First-principles data

## orthorhombic zirconium tantalum carbide ZrTa2C (space group Cmmm), -1% biaxial strain in the (001) plane
r²SCAN+SOC results
V/N: 16 Å3/atom

## CdSnZn2Te4 (space group I-4), -1.5% uniaxial strain along [001]
PBEsol+D3(BJ) results
V/N: 33 Å3/atom

## cubic gallium(III) nitride, at 12 GPa
GFN1-xTB (tight binding) results
V/N: 12 Å3/atom
experiment: GaN (P63mc) at ambient pressure: volume 11.52 Å³/atom (diffraction)

## tetragonal Hf-Ir-Ag compound HfIrAg2 (space group P4/mmm)
rSCAN results
V/N: 17 Å3/atom

## tetragonal Ta-Pt compound Ta7Pt (space group I4/mmm), -0.5% uniaxial strain along [100]
BLYP results
V/N: 18 Å3/atom

## tetragonal Li5PS (space group P4/mmm)
r²SCAN+D3(BJ)-ATM results
V/N: 14 Å3/atom

## AlAs (aluminum arsenide), +0.5% biaxial strain in the (111) plane
MACE-MPA-0 (machine-learned potential) results
V/N: 24 Å3/atom
experiment: unstrained AlAs (F-43m): volume 22.67 Å³/atom (diffraction)

## orthorhombic TiGeO4 (space group Cmmm), +0.75% uniaxial strain along [001]
rMS-RPBEl results
V/N: 10 Å3/atom

## 4H-silicon carbide (space group P63mc), at 5 GPa
GFN1-xTB (tight binding) results
V/N: 11 Å3/atom
experiment: SiC (R3m) at ambient pressure: volume 10.35 Å³/atom (diffraction)

## Ca3NP (space group P63/mmc)
DFT-PBEsol results
V/N: 21 Å3/atom
experiment: Ca3NP (Pm-3m): volume 21.16 Å³/atom (diffraction)

## rhombohedral Ga2Al2BAs5 (space group R3m), +1% biaxial strain in the (10-10) plane
r²SCAN50 results
V/N: 21 Å3/atom

## tetragonal Ti-Ru-Pd compound Ti4RuPd (space group P4/mmm)
HSE03 results
V/N: 15 Å3/atom

## c-zirconium(IV) nitride, +0.5% biaxial strain in the (110) plane
AM05 results
V/N: 11 Å3/atom
experiment: unstrained Zr3N4 (I-43d): volume 10.94 Å³/atom (diffraction)

## SrBaSSe (space group R3m)
PET-OMat-S (machine-learned potential) results
V/N: 32 Å3/atom

## In4NPAs2 (space group P-42m)
DFT (LDA) results
V/N: 23 Å3/atom

## NbO (space group P4/nmm)
optPBE-vdW results
V/N: 12 Å3/atom
experiment: NbO (Pm-3m): volume 12.44 Å³/atom (diffraction)